Computed values

As measured, La (Fm-3m) has a volume of 37.13 Å³/atom (diffraction).
Task: estimate the PET-OMat-S (machine-learned potential) result for fcc La in Fm-3m.
Answer: atomic volume 36.6 A^3/atom

Task: estimate the PET-MAD-S 1.6 (machine-learned potential) result for hexagonal ordered Ta0.5Nb0.5C in P-6m2.
Answer: atomic volume 11.7 A^3/atom

Q: What does MACE-MPA-0 (machine-learned potential) give for tetragonal ordered Hf0.5Zr0.5O2 in P-4m2 (-1.5% biaxial strain in the (001) plane)?
A: The atomic volume is 11.3 A^3/atom.

Q: What does DFT-PBE give for orthorhombic AuNi2Ir in Pmmm?
A: The atomic volume is 13.6 A^3/atom.

Q: What does PET-OMat-S (machine-learned potential) give for rhombohedral GaIn2B2P5 in R3m?
A: The atomic volume is 18.9 A^3/atom.

Measurements on Mg2YbSb2 (P-3m1) find a volume of 28.24 Å³/atom (diffraction).
Q: What does DFT-PBEsol give for trigonal Mg2YbSb2 in P-3m1?
A: The atomic volume is 27.4 A^3/atom.

Task: estimate the DFT-PBEsol result for SrSc2PbO6 in P4/mmm (at 6 GPa).
Answer: atomic volume 13.1 A^3/atom

Task: estimate the DFT-PBE result for monoclinic Ni4Pt3 in Cm (no spin).
Answer: atomic volume 13.0 A^3/atom

Task: estimate the SevenNet-l3i5 (machine-learned potential) result for trigonal Al3Ga3As5Sb in P3m1 (-1.5% biaxial strain in the (10-10) plane).
Answer: atomic volume 24.4 A^3/atom

Task: estimate the DFT (LDA) result for defect chalcopyrite In2ZnTe4 (-0.5% biaxial strain in the (001) plane).
Answer: atomic volume 31.6 A^3/atom

Task: estimate the MACE-MPA-0+D3(BJ) (machine-learned potential) result for tetragonal AlIn2ScN4 in P-42m.
Answer: atomic volume 13.8 A^3/atom

Task: estimate the optB88-vdW result for CsCl-type AlPt.
Answer: atomic volume 15.1 A^3/atom

Task: estimate the MACE-MPA-0 (machine-learned potential) result for trigonal Sc2GaN3 in P-3m1.
Answer: atomic volume 10.9 A^3/atom

Task: estimate the DFT-r2SCAN result for tetragonal AlSc5N6 in P4/mmm.
Answer: atomic volume 11.0 A^3/atom

As measured, unstrained BiTe (P-3m1) has a volume of 33.94 Å³/atom (diffraction).
Task: estimate the vdW-DF-cx result for rhombohedral BiTe in R-3m (+0.5% biaxial strain in the (0001) plane).
Answer: atomic volume 33.1 A^3/atom

Task: estimate the DFT-PBE result for orthorhombic Ti3Ca2BaO9 in Cmmm.
Answer: atomic volume 12.2 A^3/atom